DFT results

| Formula | Space group | System | Method | Remark | Result | measured |
|---|---|---|---|---|---|---|
| monoclinic Cu2AuGe | P21/m | - | r2SCAN | - | calculated energy band gap 0.00 eV | - |
| monoclinic Fe6Co2Rh3Ga | P2/m | double counting: fixed, bands: pbesol, kelvin: 600 | PBEsol+DMFT at 600 K with a fixed double counting, paramagnetic | - | energy gap from paramagnetic DMFT 0.0 eV; largest screened local moment along one axis from paramagnetic DMFT 2.66 μB; maximum DMFT instantaneous local moment √⟨m_z²⟩ 2.86 μB | - |
| Mn2CrSbS6 | C2/c | - | r2SCAN+rVV10 | - | volumetric mass density 3.90 g/cm³; energy above the convex hull of competing phases 45 meV per atom; N(EF) 0.19 per eV per atom | - |
| trigonal TiTaCr | P3m1 | - | r2SCAN | - | volume 16.1 Å³/atom | - |
| rhombohedral ScAlNb2Te6 | R-3m | - | r2SCAN+rVV10 | - | formation energy -0.76 eV/atom | - |
| bixbyite In2O3 | Ia-3 | - | r2SCAN | - | formation energy -1.85 eV/atom | formation enthalpy -930.9 kJ/mol (298 K) |
| Fe2AlB2 | Cmmm | double counting: fixed, bands: r2scan, kelvin: 600 | r2SCAN+DMFT at 600 K with a fixed double counting, paramagnetic | - | energy gap from paramagnetic DMFT 0.0 eV | Fe2AlB2 (Cmmm): band gap 0 eV (metallic, no gap) |
| orthorhombic HfTi2Cr3Ge3 | Pnma | - | PBEsol+DMFT at 600 K with a fixed double counting | - | magnetic-ion contribution to the states at the poorer edge of the DMFT gap (0 if there is no gap or a wide band sets it) 0.00 % | - |
| trigonal Sc2Mg3Co3 | P-3m1 | - | r2SCAN | - | volumetric mass density 4.06 g/cm³; energy above the convex hull of competing phases 50 meV per atom; cohesive energy (E_coh) 3.55 eV/atom; N(EF) 0.67 per eV per atom | - |
| cubic FeBe4Al | F-43m | - | r2SCAN | - | volumetric mass density 3.63 g/cm³; cohesive energy (E_coh) 4.10 eV/atom; N(EF) 0.258 per eV per atom | - |
| Bi3O2SeSCl | I4mm | - | HSE06 | - | calculated energy band gap 1.28 eV | - |
| monoclinic ZnGa2HfS6 | C2/m | - | r2SCAN+rVV10 | - | volume 21.5 Å³/atom | - |
| Ti2SiN4 | P21/c | - | r2SCAN | - | formation energy -1.50 eV/atom | - |
| trigonal dicerium trioxide | P-3m1 | - | r2SCAN+U | - | formation energy -3.77 eV/atom | formation enthalpy -429.31 kcal/mol, or -3.7233 eV/atom (hexagonal, 298.15 K, oxygen bomb calorimetry) |
| monoclinic Ti4Te5 | C2/m | - | r2SCAN+rVV10 | the magnetic order is undecided | largest site-resolved magnetic moment 1.28 μB; magnetization 0.00 T; absolute value of the spin polarization at EF 0.00 %; energy by which FM order is favored over the best competing order -9 meV per magnetic atom | - |
| orthorhombic BaTe2O7 | Imma | - | a fit to the RPA's screening (on r2SCAN's bands) | - | inverse screening length 1.36 Å⁻¹ | - |